BaPbZr2O6 [Cm] was studied in LC-ωPBE, where its calculated widest DOS gap near the Fermi level E_F equals 9.949 eV and its calculated energy gap between occupied and unoccupied states equals 9.949 eV.

P substituting for N (P_{N}) (site 3 of 4) in monoclinic strontium niobium nitride (Sr₂NbN₃) [#15] (site fraction 1/12) was studied in r2SCAN+D3(BJ), where its calculated widest DOS gap near the Fermi level E_F equals 2.329 eV and its calculated energy gap between occupied and unoccupied states equals 2.329 eV.

A neutral Cd vacancy (site 1 of 7) in Cd7S2Te5 [R3m] (42-atom cell) was studied in HISS (remark: doubtful: the moment doesn't fit the electron count, so bands are partly filled on this k-mesh), where its calculated widest DOS gap near the Fermi level E_F equals 0.960 eV, its calculated energy gap between occupied and unoccupied states equals 0.000 eV, its cell spin magnetic moment equals 0.881 μB and its largest single-site spin moment (m_max) equals 0.140 μB.

monoclinic potassium sodium thallium iodide (K₂NaTlI₄) [#10] was studied in optB88-vdW, where its calculated widest DOS gap near the Fermi level E_F equals 3.381 eV and its calculated energy gap between occupied and unoccupied states equals 3.381 eV.

trigonal yttrium scandium indium nitride (YSc₄InN₆) [#164] was studied in r²SCAN, where its calculated widest DOS gap near the Fermi level E_F equals 0.739 eV and its calculated energy gap between occupied and unoccupied states equals 0.739 eV.

A neutral Zn self-interstitial (Znᵢ) in orthorhombic ordered Mg₀.₅Zn₀.₅O [#26] (cell size N_atoms = 32) was studied in GGA-PBEsol, where its calculated widest DOS gap near the Fermi level E_F equals 1.071 eV and its calculated energy gap between occupied and unoccupied states equals 0.257 eV. In experiments on Mg0.5Zn0.5O (alloy), the band gap is 4.5 eV (film).

Si substituting for O (Si_{O}) (next to 1 Sn and 2 Ti) in tetragonal tin titanium oxide (Sn₂TiO₄) [#135] (site fraction 1/16) was studied in r2SCAN+D3(BJ)-ATM, where its calculated widest DOS gap near the Fermi level E_F equals 0.691 eV and its calculated energy gap between occupied and unoccupied states equals 0.691 eV. When undoped Sn2TiO4 (P42/mbc) is measured, the band gap is 1.5 eV (powder, surface photovoltage spectroscopy).

Pb substituting for Na (Pb_{Na}) in cubic ordered K₀.₅Na₀.₅TaO₃ [#225] (site fraction 1/4) was studied in rSCAN, where its calculated widest DOS gap near the Fermi level E_F equals 2.821 eV and its calculated energy gap between occupied and unoccupied states equals 0.000 eV.

Within GGA-PBEsol, Co substituting for Al (Co_{Al}) (site 1 of 3) in hexagonal scandium aluminum nitride (ScAl₂N₃) [#187] (site fraction 1/12) is found to have a calculated widest DOS gap near the Fermi level E_F of 0.659 eV and a calculated energy gap between occupied and unoccupied states of 0.659 eV.

Within ωB97X, neutral H in an interstitial position (Hᵢ) in rhombohedral Br2 Sr2 Te1 [#166] (cell size N_atoms = 35) (remark: doubtful) is found to have a calculated widest DOS gap near the Fermi level E_F of 6.240 eV.

Fe substituting for Ge (Fe_{Ge}) (3-fold site) in rhombohedral Ge2 N4 Zr1 [#160] (site fraction 1/8) was studied in HLE17, where its calculated widest DOS gap near the Fermi level E_F equals 0.614 eV and its calculated energy gap between occupied and unoccupied states equals 0.000 eV.

Bi substituting for Te (4-fold site) in Sc4N2Te3 [Pnma] (1 in 12) was studied in LAK, where its calculated widest DOS gap near the Fermi level E_F equals 0.812 eV and its calculated energy gap between occupied and unoccupied states equals 0.000 eV.

Within r²SCAN, Br substituting for S in CuBS2 [I-42d] (1 in 16) is found to have a calculated widest DOS gap near the Fermi level E_F of 0.863 eV and a calculated energy gap between occupied and unoccupied states of 0.028 eV. Experiment gives CuBS2 (I-42d) an optical gap of 3.61 eV (at an unstated temperature, by diffuse reflectance, on a powder).

Within mBEEF, a neutral S vacancy in LiCNS [Pnma] (32-atom cell) is found to have a calculated widest DOS gap near the Fermi level E_F of 4.164 eV and a calculated energy gap between occupied and unoccupied states of 4.164 eV.

A neutral S-on-Ag antisite defect (S_{Ag}) in tetragonal silver iron sulfide (AgFeS₂) [#122] (cell size N_atoms = 40) was studied in HSE, where its calculated widest DOS gap near the Fermi level E_F equals 0.851 eV, its calculated energy gap between occupied and unoccupied states equals 0.731 eV, its cell spin magnetic moment equals 1 μB and its largest single-site spin moment (m_max) equals 3.790 μB. When AgFeS2 (I-42d) is measured, the band gap is 0.88 eV (nanostructure, optical measurements on nanowire ensembles).

Within HSE, Ga4AlP4As [I-4] is found to have a calculated widest DOS gap near the Fermi level E_F of 2.216 eV and a calculated energy gap between occupied and unoccupied states of 2.216 eV.

Within EV93, Ca substituting for Zn (Ca_{Zn}) in B1 zinc(II) oxide (doped with 6.25% calcium) is found to have a calculated widest DOS gap near the Fermi level E_F of 1.235 eV and a calculated energy gap between occupied and unoccupied states of 1.235 eV. Experiment gives undoped ZnO (phase not stated) a band gap of 3.37 eV (intrinsic ZnO).

Within HSE, Ta substituting for W in WMoS2Se2 [Pmn21] (1 in 4) is found to have a calculated widest DOS gap near the Fermi level E_F of 0.726 eV and a calculated energy gap between occupied and unoccupied states of 0.000 eV. When WMoS2Se2 (alloy, P63/mmc) is measured, the optical gap is 1.74 eV (nanostructure, UV-Vis absorbance).

Within HSE, In substituting for Sn (In_{Sn}) in monoclinic ordered CdSnP₀.₅Sb₁.₅ [#5] (site fraction 1/8) is found to have a calculated widest DOS gap near the Fermi level E_F of 0.279 eV and a calculated energy gap between occupied and unoccupied states of 0.000 eV.

orthorhombic barium lutetium oxide (Ba₂Lu₂O₅) [#46] was studied in TASK, where its calculated widest DOS gap near the Fermi level E_F equals 4.318 eV and its calculated energy gap between occupied and unoccupied states equals 4.318 eV.

Within HSE, Bi substituting for Cd (Bi_{Cd}) (site 5 of 6) in rhombohedral Cd6 Mg1 Se3 Te4 [#160] (site fraction 1/18) is found to have a calculated widest DOS gap near the Fermi level E_F of 0.494 eV, a calculated energy gap between occupied and unoccupied states of 0.391 eV, a cell spin magnetic moment of 1 μB and a largest single-site spin moment (m_max) of 0.392 μB.

Within GGA-PBEsol, I substituting for Se (I_{Se}) in tetragonal Al2 Ge1 Se1 [#122] (site fraction 1/10) is found to have a calculated widest DOS gap near the Fermi level E_F of 0.975 eV and a calculated energy gap between occupied and unoccupied states of 0.000 eV.

Mo substituting for Sn in Cu2ZnSnSe4 [I-42m] (1 in 5) was studied in HSE, where its calculated widest DOS gap near the Fermi level E_F equals 0.941 eV, its calculated energy gap between occupied and unoccupied states equals 0.941 eV, its cell spin magnetic moment equals 2 μB and its largest single-site spin moment (m_max) equals 1.550 μB. As measured, undoped Cu2ZnSnSe4 (kesterite) has a band gap of 1.0 eV (direct).

Within HSE06+SOC, Ti substituting for Al (Ti_{Al}) in tetragonal ordered In₀.₈Al₀.₂Sb [#82] (site fraction 1/4) (remark: doubtful: the run may have ended in a false, metastable or unconverged electronic or spin state) is found to have a calculated widest DOS gap near the Fermi level E_F of 0.592 eV, a calculated energy gap between occupied and unoccupied states of 0.187 eV and a largest single-site spin moment (m_max) of 0.026 μB.